Computed values

According to hybrid DFT (HSE06), BaZnAsF (P4/nmm, tetragonal) has a calculated Eg of 1.00 eV.
At the hybrid DFT (HSE06) level, Ca3Al8OsO16 (P1, triclinic) shows a calculated Eg of 2.21 eV.
In experiments on Ba2Bi3 (Immm), the band gap is 0 eV (a metal, no gap). According to DFT (r2SCAN), Ba2Bi3 (Immm, orthorhombic) has a calculated Eg of 0.00 eV.
According to hybrid DFT (HSE06), MgMo2O4 (Fd-3m, cubic) has a calculated Eg of 2.62 eV.